DFT results

crystal	symmetry	system	method	result	experiment
hexagonal Li6AsI3	P63mc	-	r2SCAN+D4	ΔHf -1.1 eV/atom	-
Na2GeOSe2	Cmc21	-	r2SCANh	volume 23 A^3/atom	-
tetragonal MnCsF4	P4/mbm	-	r2SCAN+U+rVV10	ΔHf -3.0 eV/atom	-
rhombohedral La2GeI2	R-3m	-	PBE	ρ 4.88 g/cc; decomposition energy ΔEd (compound minus competing phases) -21 meV/atom; cohesive energy (E_coh) 4.27 eV/atom	-
Tl5Fe3O7	P1	-	r2SCAN	noncollinear stabilization energy relative to the most stable collinear configuration 5.7 meV per magnetic atom; energy gain of noncollinear order at fixed geometry 3.3 meV per magnetic atom; E(trial's own order) − E(lowest order found, collinear or not) 5.7 meV per magnetic atom; energy of the FM state above the lowest magnetic order (collinear or noncollinear) 207 meV per magnetic atom	-
rhombohedral HfSeS	R-3m	-	r2SCAN	ρ 6.27 g/cc; decomposition energy ΔEd (compound minus competing phases) 5 meV/atom	-
monoclinic TaCuS3	P21/m	-	r2SCAN	volume 21 A^3/atom	TaCuS3 (Pnma): volume = 19.80 Å³/atom (diffraction)
orthorhombic OsCrO4	Pnc2	-	r2SCAN+U	ΔHf -1.7 eV/atom	-
tetragonal InCd2AgSe4	I-42m	-	r2SCAN+rVV10	ρ 5.66 g/cc; decomposition energy ΔEd (compound minus competing phases) 1 meV/atom; cohesive energy (E_coh) 3.02 eV/atom	-
monoclinic BiLaRa2O6	C2/m	-	r2SCAN	ΔHf -2.5 eV/atom	-
ScBeGe	P63/mmc	-	r2SCAN	ΔHf -0.6 eV/atom	-
tetragonal Cr2RbCl5	P4/mmm	-	PBE	net magnetization 0.0 μB per atom	-
trigonal Nb5Ta2C3Te8	P-3m1	-	PBE	ΔHf -0.5 eV/atom	-
monoclinic CoRbO2	P21/c	-	r2SCAN+U	largest altermagnetic splitting between spin-up and spin-down bands 0.11 eV; average altermagnetic (AM) splitting of opposite-spin bands 0.021 eV; energy gain of the most stable altermagnetic configuration over the lowest non-altermagnetic one -0.1 meV per magnetic atom	-
cubic RuKO3	Fd-3m	-	r2SCAN	net magnetization 0.0 μB per atom	-
Cs4CoO4	I-4	-	PBE	ΔHf -1.2 eV/atom	-
orthorhombic TiCrO4	Cmmm	-	HSE06	electronic band gap at the HSE06 level 1.22 eV	-
monoclinic CoVO7P	P21	element: Li	r2SCAN+U	mean lithium binding energy at interstitial sites 5.48 eV; average open-circuit voltage (OCV) for Li insertion 5.48 V; volumetric swelling on lithium uptake 8.4 %; number of Li atoms inserted per formula unit 1; energy of the Li-filled structure relative to competing phases 29 meV/atom	-
tetragonal AgLuSe2	P-421m	-	r2SCAN+D4	ΔHf -1.4 eV/atom	-
orthorhombic SnSrRaO4	Aem2	-	r2SCAN	volume 16 A^3/atom	-
tetragonal Fe4HfSi2	P42/mnm	spin-restricted	r2SCAN	volume 12 A^3/atom	-
Cu2NiO4	Imma	-	r2SCAN	volume 10 A^3/atom	-
tetragonal CrRaF4	I4/mcm	-	r2SCAN+U	volume 18 A^3/atom	-
tetragonal Ta2CaCs2O7	I4/mmm	-	r2SCAN+rVV10	ΔHf -3.0 eV/atom	-